First-principles data

According to PET-OMat-S (machine-learned potential), TiCu2Ga5 in I4/mmm has a formation enthalpy of -0.18 eV/atom.
At the AM05 level, Cu4IrMo in F-43m shows a mean atomic volume of 12.1 A^3/atom.
At the RPA@r²SCAN level, NaClF in I4/mmm shows a formation enthalpy of -1.94 eV/atom.
At the TASK level, NaLiZnO2 in P3m1 (-1.2% uniaxial strain along [0001]) shows a hole eff. mass (directional harmonic avg.) of 1.435 mₑ.
At the DFT (PBEsol) level, Mg4SrO5 in C2/m (ε_biax = +3% in the (001) plane) shows a theoretical band gap of 3.42 eV.
According to SevenNet-l3i5 (machine-learned potential), In2Ga2La2O in I4/mmm has a bulk modulus B of 45 GPa.
According to PET-OMAD-S (machine-learned potential), Cd4AuPt3 in P4/mmm has an elastic stiffness coefficient c44 of 52.54 GPa, a Poisson's ratio (Voigt–Reuss–Hill average) of 0.367, a longitudinal sound velocity v_l (polycrystalline) of 3.634 km/s, a transverse elastic wave velocity in the polycrystal of 1.667 km/s and a Debye temperature from elastic constants of 217.4 K.
According to r²SCAN+D3(BJ), Mo2WS5Te in P3m1 has a modulus of rigidity (Hill average) of 40.32 GPa, a polycrystalline Young's modulus (Hill) of 98.10 GPa, an elastic stiffness coefficient c13 of 14.81 GPa, an elastic stiffness coefficient c33 of 50.19 GPa, an elastic stiffness coefficient c44 of 17.56 GPa and a Poisson's ratio (Voigt–Reuss–Hill average) of 0.216.
According to r2SCAN meta-GGA, SnTi3 in Pmmn (under uniaxial strain of +1% in the [001] direction) has a largest Sn–ligand distance in the first coordination shell of 3.093 Å and a strain averaged over the two transverse directions of -0.256 %.
According to PET-OMAD-S (machine-learned potential), In4Sc5Ge in P4/mmm has a formation enthalpy of -0.54 eV/atom.
According to SevenNet-l3i5 (machine-learned potential), B2 RuTi (under uniaxial strain of -1.5% in the [111] direction) has an energy difference ΔE with respect to the unstrained lattice of 1.702 meV per atom and a σ_uniaxial (tensile > 0) of -2.487 GPa.
According to r2SCAN meta-GGA, InHBr2 in I4/mcm has a bulk modulus B of 16 GPa.
At the PET-OMAD-S (machine-learned potential) level, ordered Mg0.25Hg0.75Se in R3m shows a formation enthalpy of -0.45 eV/atom.
According to DFT-LDA, C5H5ClISb in P21/m has a theoretical min. direct gap of 1.435 eV.
At the HSE06 hybrid DFT level, a free-standing 2D crystal of MgCl2 (both in-plane lattice constants changed by -0.5%) shows an electron band mass of 0.41 mₑ.
According to r2SCAN meta-GGA, SnInV6 in Pm-3 has a formation enthalpy of 0.01 eV/atom.
According to r2SCAN meta-GGA, MnCo2Zn3 in Cmmm (-0.5% biaxial strain in the (001) plane) has a total magnetic moment per atom of 1.05 μB/atom.
According to DFT (PBEsol), Ga7P4As3 in R3m has a hole eff. mass (directional harmonic avg.) of 0.176 mₑ.
According to r2SCAN meta-GGA, Ni8Pt2FeMn5 in P-1 has a mean density of states in a window of roughly ±0.4 eV centred on E_F of 0.529 states/eV per atom, a spin polarization near E_F of -39.97 % and a largest on-site spin moment of 3.794 Bohr magnetons.
According to LDA (VWN), ordered Ta0.25Nb0.75N in C2/c has a mean density of states in a window of roughly ±0.4 eV centred on E_F of 0.212 states/eV per atom.
According to HSEsol, In3AuPt2Gd3 in P-62m has a theoretical band gap of 0.00 eV.
According to HISS+SOC, AlW2V3 in P4/mmm has a mean atomic volume of 14.2 A^3/atom.
Experiment gives C12H12Br4CuN2 (P-1) a volume of 12.62 Å³/atom (120 K, diffraction). At the rVV10 level, C12H12Br4CuN2 in P-1 shows a mean atomic volume of 12.2 A^3/atom.
According to SevenNet-0 (machine-learned potential), IrHgF6 in R-3 has a modulus of rigidity (Hill average) of 7.23 GPa, a polycrystalline Young's modulus (Hill) of 18.09 GPa, an elastic stiffness coefficient c11 of 17.94 GPa, an elastic stiffness coefficient c12 of 2.14 GPa, an elastic stiffness coefficient c13 of 13.20 GPa and an elastic stiffness coefficient c33 of 38.37 GPa.
At the vdW-DF3-opt2 level, CdSrRb2P2 in P-4m2 shows a theoretical band gap of 0.71 eV.
According to rVV10, C20H20F6O4PS12 in P-1 (-0.75% uniaxial strain along [010]) has a mean density of states in a window of roughly ±0.4 eV centred on E_F of 0.067 states/eV per atom.
At the r²SCAN0 level, BeNa2GeP2 in P3m1 shows a theoretical band gap of 2.77 eV.
At the DFT (PBEsol) level, CuIrTi6 in Pm-3 shows a formation enthalpy of -0.32 eV/atom.
According to r²SCAN+SOC, Pt3Mo in Pmmm has a formation enthalpy of -0.25 eV/atom.
According to MS2, MgCdHg2Se4 in P3m1 (-3% biaxial strain in the (0001) plane) has a theoretical band gap of 0.00 eV.
At the vdW-DF3-opt2 level, Au5Ag3Ti4 in I4mm (I4mm-ordered, unlike-pair fraction 30%) shows a mean density of states in a window of roughly ±0.4 eV centred on E_F of 0.454 states/eV per atom.
According to DFT-LDA, HgPbTe2 in P-4m2 has a formation enthalpy of -0.05 eV/atom.